{"formula": "Ti2NbTe6", "sg": "P-31m", "xc": "r2SCAN+rVV10", "atomic volume [A^3/atom]": 27}
{"formula": "C4 Ge1 Si3", "sg": "Pmn2_1", "xc": "HSE06", "atomic volume [A^3/atom]": 11}
{"formula": "Fe1 O3 V1", "sg": "R32", "xc": "r2SCAN+U", "atomic volume [A^3/atom]": 10}
{"formula": "Al1 B8 Mg2 Zr1", "sg": "P6/mmm", "xc": "r2SCAN", "atomic volume [A^3/atom]": 9}
{"formula": "Ca2Hf3O8", "sg": "R-3m", "xc": "r2SCAN", "atomic volume [A^3/atom]": 14}
{"formula": "TlGaSi7Te12", "sg": "P1", "xc": "HSE06", "atomic volume [A^3/atom]": 46}
{"formula": "PtSe", "sg": "P42/mmc", "xc": "HSE06", "atomic volume [A^3/atom]": 22}
{"formula": "Ag1 Ba1 Cr1 O6 Te1", "sg": "R3", "xc": "r2SCAN", "atomic volume [A^3/atom]": 12}
{"formula": "Al3 Mg4 O1", "sg": "R-3m", "xc": "r2SCAN", "atomic volume [A^3/atom]": 17}
{"formula": "B2 Ca1 Co2", "sg": "I4/mmm", "xc": "r2SCAN", "atomic volume [A^3/atom]": 12}
{"formula": "Na2Cd11", "sg": "Pm-3", "xc": "r2SCAN", "atomic volume [A^3/atom]": 23}
{"formula": "TiNiPd2", "sg": "Cmcm", "xc": "r2SCAN", "atomic volume [A^3/atom]": 14}
{"formula": "Sb1 Sc1 Se3", "sg": "R3m", "xc": "r2SCAN+rVV10", "atomic volume [A^3/atom]": 26}
{"formula": "Au2 Bi1 Sb1 Te2", "sg": "Cc", "xc": "r2SCAN+rVV10", "atomic volume [A^3/atom]": 28}
{"formula": "Bi1 Cu1 Sr2", "sg": "Fm-3m", "xc": "r2SCAN+rVV10", "atomic volume [A^3/atom]": 31}
{"formula": "pyrite-type PtP2", "case": "non-spin-polarized", "xc": "r2SCAN", "atomic volume [A^3/atom]": 16, "experimental value": "PtP2 (Pa-3): volume = 15.40 Å³/atom (diffraction)"}
{"formula": "O5 Sr1 V2", "sg": "Pmmn", "xc": "r2SCAN+U", "atomic volume [A^3/atom]": 13}
{"formula": "Ti3W", "sg": "P63/mmc", "xc": "r2SCAN", "atomic volume [A^3/atom]": 17}
{"formula": "Mn3Te", "sg": "P-1", "xc": "r2SCAN", "atomic volume [A^3/atom]": 19}
{"formula": "Li3 N1 O3 U1", "sg": "Imm2", "xc": "r2SCAN", "atomic volume [A^3/atom]": 10}
{"formula": "Be1 Cu4 Zn3", "sg": "P4/mmm", "xc": "r2SCAN", "atomic volume [A^3/atom]": 12}
{"formula": "Ag1 Cu2 P7 Sn1", "sg": "P2_1/m", "xc": "r2SCAN", "atomic volume [A^3/atom]": 18}
{"formula": "Ga5 Rh5 Sb1", "sg": "P3m1", "xc": "r2SCAN+rVV10", "atomic volume [A^3/atom]": 15}
{"formula": "Br4 Ca1 Cl6 Cs4 Mg2", "sg": "Cmce", "xc": "r2SCAN", "atomic volume [A^3/atom]": 34}
{"formula": "Bi1 O4 V1", "sg": "I-42m", "xc": "r2SCAN", "atomic volume [A^3/atom]": 14, "experimental value": "Bi1 O4 V1 (Pbcn): volume = 13.46 Å³/atom (diffraction)"}
{"formula": "Cd1 Hg1 O2", "sg": "C2/m", "xc": "r2SCAN+rVV10", "atomic volume [A^3/atom]": 15, "experimental value": "volume = 15.04 Å³/atom (diffraction)"}
{"formula": "Re5Os8Cu", "sg": "P-6m2", "xc": "r2SCAN", "atomic volume [A^3/atom]": 14}
{"formula": "Cu1 O4 Tc1", "sg": "P3_121", "xc": "r2SCAN+U", "atomic volume [A^3/atom]": 17}
{"formula": "beta′-CuZn", "xc": "r2SCAN", "atomic volume [A^3/atom]": 12, "experimental value": "volume = 12.77 Å³/atom (diffraction)"}
{"formula": "Nd1 Te2 Tl1", "sg": "R-3m", "xc": "r2SCAN+rVV10", "atomic volume [A^3/atom]": 36}
{"formula": "Fe1 Ge3 Mn4 N8", "sg": "P-4", "xc": "r2SCAN", "atomic volume [A^3/atom]": 12}
{"formula": "Be2 Ga1 Li1 O4", "sg": "I-42m", "xc": "r2SCAN", "atomic volume [A^3/atom]": 8}